First-principles data

Calculations on CsLiGeF6 in P312 (-1.5% equibiaxial strain in (0001)) with optB88-vdW yield a calculated smallest direct gap of 5.747 eV.
Calculations on TaWMo2N4 in Amm2 with PBEsol yield a density of states within about 0.2 eV of the Fermi level of 0.433 states/eV per atom, a shear modulus (Hill average) of 191.1 GPa, a Young's modulus (Hill average) of 490.4 GPa, a Poisson's ratio (Hill average) of 0.283, a longitudinal speed of sound in a polycrystal of 7.090 km/s and a transverse speed of sound in a polycrystal of 3.901 km/s.
Calculations on K3PbSe3 in C2/m with PBEsol yield a volume of 34.2 Å³/atom.
With PBEsol, we obtain for TiMnNiAl in F-43m an energy of formation of -0.45 eV/atom.
Calculations on Ca6InGaO2 in Fm-3m (at 2 GPa) with r²SCAN yield a lowest optical phonon at the zone centre (negative if imaginary) of 46.27 cm⁻¹.
With HSE06, we obtain for CdScSe2 in R-3m an energy of formation of -1.17 eV/atom.
Calculations on VGe2 (vanadium digermanide) in I4/mmm with r²SCAN yield a density of 7.506 g/cm³, a mean distance to the nearest neighbour of 2.638 Å, a lattice constant a of 3.259 Å, a lattice constant c of 8.175 Å and a mean distance from the V site to its 10 nearest neighbours of 2.677 Å.
Calculations on Li2LaS3 in P-3m1 with r²SCAN yield a lowest optical phonon at the zone centre (negative if imaginary) of -26.35 cm⁻¹.
With r²SCAN, we obtain for Nb3W in Fm-3m a volume of 17.3 Å³/atom.
With LDA, we obtain for Cs2SrSn2Se2S2 in C2/m (remark: doubtful: it includes the strain energy of another functional's geometry) an energy of mixing from Cs2SrSn2Se4 and Cs2SrSn2S4 in the C2/m structure of 3.091 meV/atom.
Calculations on VAu4 in I4/m with HSE06 (remark: not the ground state) yield a net moment of 0.43 μB/atom. Experiment gives it a saturation moment per atom of 0.184 μB (Ni4Mo type).
With PBEsol, we obtain for CaLa2Zn in P4/mmm (remark: without LO-TO splitting) a top optical phonon of 143 cm-1.
Calculations on YScPdZn in Amm2 with rMS-RPBEl yield a density of states within about 0.2 eV of the Fermi level of 0.841 states/eV per atom and a mean Fermi velocity of 3.171 10⁵ m/s.
Calculations on ScLiS2 in R3m with PBEsol yield a lowest optical phonon at the zone centre (negative if imaginary) of 134.6 cm⁻¹, a mean electronic relative permittivity of 6.199, a long-wavelength refractive index (mean over directions) of 2.490 and a birefringence (extraordinary less ordinary index) of -0.513.
With PET-MAD-S 1.6 (machine-learned potential), we obtain for Ti2MoAu in P4/mmm a shear modulus (Hill average) of 66.55 GPa, a Young's modulus (Hill average) of 174.1 GPa, an elastic constant C11 of 244.9 GPa, an elastic constant C12 of 124.8 GPa, an elastic constant C13 of 95.49 GPa and an elastic constant C33 of 239.3 GPa.
With r²SCAN, we obtain for V4TiO8 in C2/m (remark: not the ground state) a net moment of 0.62 μB/atom.
Calculations on rock-salt GaTe in Fm-3m with rVV10 (remark: without LO-TO splitting) yield a top optical phonon of 62 cm-1. Measurements on GaTe (monoclinic layered, C2/m) find a highest zone-centre phonon of 283 cm⁻¹ (single crystal, 300 K, micro-Raman).
With AM05, we obtain for ZrSi2C3 in Imm2 (uniaxial strain ε = +1.5% along [010]) an energy relative to the unstrained cell of 1.489 meV/atom and a uniaxial stress, positive in tension of 2.716 GPa.
With rVV10, we obtain for Ti2CCl2 MXene a density of states within about 0.2 eV of the Fermi level of 0.336 states/eV per atom.
With PBEsol, we obtain for TiNb3 in Fm-3m an elastic constant C44 of 14.46 GPa, a Poisson's ratio (Hill average) of 0.438, a longitudinal speed of sound in a polycrystal of 4.928 km/s, a transverse speed of sound in a polycrystal of 1.642 km/s and an elastic Debye temperature of 215.7 K. In the lab, Ti0.25Nb0.75 (alloy, Im-3m) shows a Debye temperature of 265 K (calorimetric, low-temperature specific heat).
Calculations on Ca2SbI in R-3m with r²SCAN yield a mean electron mass of 0.41 m_e.
Calculations on 3C-carborundum in F-43m (+1.5% biaxial strain in (110), no Poisson relaxation) with AK13 yield a calculated band gap of 2.13 eV. Experiment gives unstrained SiC (3C, F-43m) a band gap of 2.39 eV (298 K).
With PBEsol, we obtain for AgCuCdSiSe4 in I-4 an elastic constant C33 of 75.93 GPa, an elastic constant C44 of 27.07 GPa, a Poisson's ratio (Hill average) of 0.359, a longitudinal speed of sound in a polycrystal of 4.032 km/s, a transverse speed of sound in a polycrystal of 1.891 km/s and an elastic Debye temperature of 221.7 K.
With rev-vdW-DF2, we obtain for TlNbOBr4 in C2 (+1.8% [010]/[100] shear strain) a calculated band gap of 1.02 eV.
Calculations on EuP2O4I in P4/mmm with PBEsol yield a lowest optical phonon at the zone centre (negative if imaginary) of -456.8 cm⁻¹.
Calculations on Hf8Ir2AgAu in I4/mmm with PBEsol yield a bulk modulus of 152 GPa.
Calculations on LuNi2Si2 in I4/mmm (uniaxial strain ε = -1% along [100]) with r²SCAN (remark: without LO-TO splitting) yield a top optical phonon of 428 cm-1.
With PBEsol, we obtain for CsRbSF6 in P3m1 an energy of formation of -2.17 eV/atom.
Calculations on Ba4C3F in Pm-3m with r²SCAN yield a density of 5.154 g/cm³, a mean distance to the nearest neighbour of 2.898 Å, a lattice constant a of 5.796 Å and a mean distance from the C site to its 6 nearest neighbours of 2.898 Å.
With HSE06, we obtain for Al3BN2As2 in P3m1 a density of states within about 0.2 eV of the Fermi level of 0.059 states/eV per atom, a shear modulus (Hill average) of 75.54 GPa, a Young's modulus (Hill average) of 190.2 GPa, an elastic constant C11 of 244.2 GPa, an elastic constant C12 of 70.67 GPa and an elastic constant C13 of 64.01 GPa.
Calculations on NiAs-type baria in P6_3/mmc (+2% equibiaxial strain in (10-10)) with rigid-ion Morse (force field) yield an energy relative to the unstrained cell of 5.004 meV/atom and a mean in-plane stress, positive in tension of 1.889 GPa.
Calculations on BaPdSe2O6 in C2/c with LDA yield a calculated band gap of 1.54 eV. When BaPdSe2O6 (C2/c) is measured, the band gap is 2.15 eV (powder, diffuse reflectance absorption edge).